Computed values

| Crystal | Symmetry | Case | Theory | Remark | Result | experiment |
|---|---|---|---|---|---|---|
| orthorhombic SrTi2O5 | #63 | - | r2SCAN | without LO-TO splitting | highest zone-center phonon 787 cm-1 | - |
| Mg38GeO40 | P2/m | - | HSE06 | - | volume 9.4 Å³/atom | - |
| orthorhombic LaAsS | #62 | - | r2SCAN | - | formation energy -1.91 eV/atom | - |
| Zr13Nb3N16 | Pm-3m | neutral N vacancy | r2SCAN | - | change of the net moment by a vacancy 0.00 μB | - |
| BeGa2Te4 | I-4 | - | r2SCAN+rVV10 | - | shear modulus 27 GPa; Young's modulus 66 GPa | - |
| triclinic Pa2U2Hf5P10 | #2 | - | r2SCAN | - | largest atomic moment 2.09 μB; magnetisation 0.00 T; size of the spin polarisation at Fermi level 0.00 %; lead of parallel spins over the best other order -5 meV per magnetic atom | - |
| rhombohedral LuCuZnSe3 | #160 | - | r2SCAN | - | formation energy -1.18 eV/atom | - |
| tetragonal Mo17FeSi36 | #123 | - | r2SCAN | - | formation energy -0.44 eV/atom | - |
| orthorhombic BaBeO2 | #64 | Au_i defect | the study of a defect (r2SCAN, against HSE06's band edges) | - | defect's formation energy in mid-gap, under the growth that favours it 5.63 eV; mid-gap cost of interstitial Au from its element 5.63 eV | - |
| orthorhombic cadmium orthosilicate (130) | #62 | - | r2SCAN | - | surface energy 0.96 J/m2 | - |
| orthorhombic Ba2Sr2GeTe2 | #43 | - | r2SCAN+rVV10 | - | calculated band gap 1.00 eV | - |
| CsNa2Ba2H4I2Cl | I4/mmm | - | r2SCAN | - | formation energy -1.17 eV/atom | - |
| NiAs-type aluminium arsenide | - | - | r2SCAN+rVV10 | - | volume 17.9 Å³/atom | AlAs (F-43m): volume = 22.67 Å³/atom (diffraction) |
| 2H-AuAlO2 | P63/mmc | (10-10) surface | r2SCAN+rVV10 | - | ionization potential 4.77 eV | - |
| GeW2TeSe4 | P3 | - | r2SCAN | - | formation energy -0.44 eV/atom | - |
| orthorhombic MoGaB | #63 | neutral Vac_Ga defect | r2SCAN | - | change of the net moment by a vacancy 0.00 μB | - |
| monoclinic CsGe2SiP3 | #12 | - | HSE06 | - | calculated least direct gap 1.87 eV | - |
| MnCo5Pt4 | C2/m | - | r2SCAN | - | formation energy -0.19 eV/atom | - |
| rhombohedral Rb8H3O | #166 | - | r2SCAN+rVV10 | - | volume 41.7 Å³/atom | - |
| hexagonal AcPdIn | #189 | - | PBEsol | - | calculated band gap 0.00 eV | - |
| Ca2CuAlO3S | P4/nmm | - | r2SCAN | - | volume 12.8 Å³/atom | - |
| tetragonal Ti2MnRu3Si2 (111) | #115 | - | r2SCAN | - | work function 3.98 eV | - |
| monoclinic CrTa6O16 | #6 | - | r2SCAN | - | formation energy -2.95 eV/atom | - |
| orthorhombic ordered Ni2Ge0.5Si0.5 (210) | #62 | no spin | r2SCAN | - | surface energy 1.84 J/m2 | - |